First-principles data

Compound  Symmetry  Case  measured  Functional  Remark  Result
Al5LiS8  P-4  -  -  r2SCAN  -  energy of formation -1.28 eV/atom
LiBaSb  P63/mmc  (10-13) surface  -  r2SCAN+rVV10  perhaps lowered by a distortion  surface energy 0.71 J/m2
MnReB4  Pmmn  -  -  r2SCAN  -  net moment 0.00 μB/atom
VNb4O5  R-3m  -  -  r2SCAN+U  -  density 6.80 g/cm³; energy above competing phases 39 meV/atom; states at Fermi level 0.26 per eV per atom
K3V5O14  P-1  temperature: 300  -  r2SCAN+rVV10  -  lattice thermal conductivity along c at 300 K by the Boltzmann equation in r2SCAN 0.95 W/(m K)
Li2CuSb  P4/nmm  -  -  r2SCAN  -  volume 16.1 Å³/atom
Ir2Rh4Pt3Ni3O18  P3  -  -  r2SCAN+U  -  lowest optical vibration at Γ 83 cm⁻¹
In3Rh2  P-3m1  spin polarization neglected  -  r2SCAN  -  volume 19.2 Å³/atom
Fe3Ni3B2  P21  (001) surface  -  r2SCAN  -  surface energy 2.60 J/m2
AlTiTaO6  P42nm  -  -  TASK  -  theoretical band gap 3.00 eV
SrBi2O4  C2/m  -  -  HSE06+D3  -  volume 17.2 Å³/atom
GaHf2Sb  P21  -  -  r2SCAN+rVV10  -  density 11.10 g/cm³; energy above competing phases 187 meV/atom; cohesive energy 5.27 eV/atom; states at Fermi level 0.70 per eV per atom
SnIn2Sb2Te2  R-3m  spin polarization neglected  -  r2SCAN  -  energy of formation -0.21 eV/atom
SnNaKSi3As6  C2/c  temperature: 300  -  r2SCAN  -  lattice thermal conductivity in its best direction at 300 K by the Boltzmann equation in r2SCAN 0.81 W/(m K); mean lattice thermal conductivity with one isotope of each element at 300 K by the Boltzmann equation in r2SCAN 0.67 W/(m K); share of the heat-carrying phonons' scattering that is by four-phonon collisions at 300 K by the Boltzmann equation in r2SCAN 25.3 %; free path beyond which half of the heat is carried at 300 K by the Boltzmann equation in r2SCAN 6.5 nm; lattice thermal conductivity along a at 300 K by the Boltzmann equation in r2SCAN 0.81 W/(m K); lattice thermal conductivity along b at 300 K by the Boltzmann equation in r2SCAN 0.81 W/(m K)
Be2CuBS4  Pmn21  -  -  r2SCAN+rVV10  -  theoretical least direct gap 2.88 eV
Na4MgWO6  C2  -  -  r2SCAN  -  shear modulus 63 GPa; Young's modulus 154 GPa
Zr3Y4O12  P-1  -  -  r2SCAN  -  density 5.41 g/cm³; energy above competing phases -13 meV/atom; cohesive energy 7.40 eV/atom
MoCu3O6  Pa-3  gap: own, wavelength: 260, period: 100, width: 30, height: 150  -  Meep, on r2SCAN  -  wire-grid extinction ratio at 260 nm 14.3 dB; wire-grid transmittance at 260 nm 52 %
MnOs3Al2  P-3m1  -  -  r2SCAN  -  net moment 0.00 μB/atom
Sb8O8BrCl3F4  P1  -  -  r2SCAN+rVV10  -  shear modulus 12 GPa; Young's modulus 31 GPa
(331)-oriented Heusler AlHfCu2 surface  -  -  -  PBEsol  -  work function 4.10 eV
aluminum antimonate (AlSbO4)  Cmmm  temperature: 300, grain: 20  -  r2SCAN  -  lattice thermal conductivity along c at 300 K by the Boltzmann equation in r2SCAN 58.00 W/(m K)
InCdMgAsSe2  P3m1  -  -  r2SCAN  -  net moment 0.00 μB/atom
(10-12)-oriented ZrSc4P5 surface  P63/mmc  -  -  r2SCAN  -  surface energy 2.15 J/m2
Sn2HfO4  P42/mbc  -  -  r2SCAN+rVV10  -  volume 16.9 Å³/atom
Bi7Pt10O24  P1  -  -  PBEsol  -  bulk modulus 131 GPa
MgNiO3  R-3  -  -  HSE06  -  theoretical band gap 3.11 eV
RhZr4N2  I4/mmm  -  -  r2SCAN  -  net moment 0.00 μB/atom
Fe5SiB2  I4/mcm  -  saturation moment per atom 1.169 μB (tetragonal Cr5B3-type, powder, 10 K, M(H) magnetisation)  r2SCAN  -  net moment 1.41 μB/atom
GaGePN4  R3  -  -  HSE06  -  theoretical least direct gap 4.88 eV
Be2NbC2  P-3m1  -  -  r2SCAN  -  energy of formation -0.36 eV/atom
rubidium tetraiodozincate (Rb2ZnI4)  P21/m  -  -  r2SCAN+rVV10  -  volume 42.6 Å³/atom